| crystal | symmetry | case | functional | remark | result | lab value |
|---|---|---|---|---|---|---|
| KLiTa₂O₆ | R32 | - | SevenNet-l3i5 (machine-learned potential) | without LO-TO splitting | maximum zone-center phonon frequency (no LO-TO splitting) 900 cm⁻¹ | - |
| YGaAlN3 | Cm | - | PBEsol | - | theoretical smallest direct gap 2.479 eV | - |
| MnSe | Cmc2₁ | - | PBEsol | - | ΘD (elastic) 178.5 K | MnSe (cubic, Fm-3m): Debye temperature 360 K |
| Ge4SSe3 | Pm | -1% uniaxial strain along [010] | rev-vdW-DF2 | - | strain energy 0.367 meV/atom; tension-positive uniaxial stress -0.548 GPa | - |
| Mg₇ZnSe₆Te₂ | Amm2 | - | PBE0@PBE | - | theoretical energy band gap 3.27 eV | - |
| Ti₂Zr₃Al | R32 | - | PET-OMat-S (machine-learned potential) | - | elastic modulus C44 38.45 GPa | - |
| KRbY₂Cd₂As₄ | Cm | - | PBE | - | hole effective mass mh* harmonically averaged over directions 0.398 m_0 | - |
| ZnSiO₃ | Ibam | C2/c starting geometry | SevenNet-0 (machine-learned potential) | - | atomic volume 14.4 Å3/atom | ZnSiO3 (C2/c): volume 11.05 Å³/atom (diffraction) |
| HfZrO4 | P21/c | - | r2SCAN | - | mass per unit volume 7.308 g/cm³; mean nearest-neighbor separation 2.083 Å; a-axis length 5.823 Å; cell parameter along the b axis 4.843 Å; lattice parameter c 5.821 Å; conventional unit-cell parameter β 112.5 degrees | - |
| hexagonal MnPtGa | P6₃/mmc | ferromagnetic order | PBE | - | a-axis length 4.355 Å; lattice parameter c 5.509 Å; mass per unit volume 11.73 g/cm³; mean nearest-neighbor separation 2.595 Å | MnPtGa (P63/mmc): a = 4.331, c = 5.574 Å (300 K, neutron powder diffraction) |
| GeSSe | P3m1 | +0.5% [11̄00] uniaxial strain | PBE+D3(BJ) | - | lowest q = 0 optical phonon frequency ν_opt (minus sign if imaginary) 147.5 cm⁻¹ | - |
| GeS | Fm3̄m | lattice parameters set to GeSe values | LDA | - | theoretical energy band gap 0.15 eV | unstrained GeS (phase not stated): band gap 1.65 eV (direct) |
| IrAg₃N | Pm3̄m | - | PBEsol | doubtful | magnetization M 0.05 μB/atom | - |
| Cs₃ZnCl₅ | I4/mcm | +3% axial strain along [110] at fixed cross-section | PBEsol | - | theoretical smallest direct gap 4.322 eV | - |
| ordered W₀.₅Mo₀.₅Se₂ | P3̄m1 | - | rev-vdW-DF2 | - | theoretical energy band gap 0.85 eV | W0.5Mo0.5Se2 (monolayer, P63/mmc): optical gap 1.57 eV (monolayer, 300 K, photoluminescence) |
| Ti₅Ga₄ | P6₃/mcm | +3% [0001] uniaxial strain | PW91 | - | density of states N(E) averaged over approximately EF ± 0.4 eV 1.105 states/eV per atom | - |
| Nb₂VN₃ | Immm | at a pressure of 4.5 GPa | PBEsol | - | atomic volume 9.8 Å3/atom | - |
| SnPbSTe | Pmn2₁ | -1% biaxial strain parallel to (010) | HSE06@PBE | - | theoretical smallest direct gap 0.979 eV | - |
| RbKNiF₅ | Cmcm | - | PBE+U | - | maximum local spin moment 1.000 μB | - |
| BiSbTe3 | - | sheet, -0.5% biaxial strain in its plane | PBE | - | hole effective mass mh* harmonically averaged over directions 0.651 m_0 | - |
| GeZrO4 | R-3m | - | MACE-MPA-0+D3(BJ) (machine-learned potential) | doubtful: it relaxed to a cell whose proportions differ from the given one's by over 8%; without LO-TO splitting | maximum zone-center phonon frequency (no LO-TO splitting) 571 cm⁻¹ | GeZrO4 (I41/a): highest zone-centre phonon 802 cm⁻¹ (powder, Raman spectroscopy) |
| ordered Ga₀.₂₅Al₀.₇₅As | Amm2 | +3% [100] uniaxial strain | r2SCAN+D3(BJ)-ATM | - | atomic volume 22.9 Å3/atom | - |
| hexagonal-diamond Ge | P6₃/mmc | - | LDA | - | compression modulus 73 GPa | Ge (diamond, Fd-3m): bulk modulus 77.2 GPa (298 K) |
| cubic ZrN | - | +1% [001] uniaxial strain | r2SCAN | - | atomic volume 12.1 Å3/atom | unstrained ZrN (Fm-3m): volume 11.99 Å³/atom (diffraction) |
| alpha-B | R3̄m | - | PBEsol | - | theoretical smallest direct gap 1.655 eV | B (amorphous): smallest direct gap 2.08 eV (298 K, onset of direct absorption, tentative assignment, 0.37 um film, optical absorption) |
| CuAl₃ | C2/m | +1.2% [100] uniaxial strain | EAM (force field) | - | strain energy 1.159 meV/atom; tension-positive uniaxial stress 2.185 GPa | - |
| KLaTi₂O₆ | I4̄2m | - | PBEsol | doubtful | CBM effective mass 1.02 m_0 | - |
| ordered Ge₀.₅Si₀.₅P | Cm | +4.5% biaxial strain parallel to (010) | PBEsol | - | atomic volume 17.9 Å3/atom | - |
| wurtzite CdTe | P63mc | - | r2SCAN | - | lowest q = 0 optical phonon frequency ν_opt (minus sign if imaginary) 28.45 cm⁻¹ | - |
| MnSnH₃ | Cmcm | - | PBE+D3(BJ) | - | enthalpy of formation 0.17 eV per atom | - |
| orthorhombic perovskite MgTiO3 | Pnma | - | mBJ | - | theoretical energy band gap 3.38 eV | MgTiO3 (geikielite, R-3): band gap 3.7 eV |
| Pt₂MnO₄ | Fd3̄m | - | PBE+U | - | maximum local spin moment 4.550 μB | - |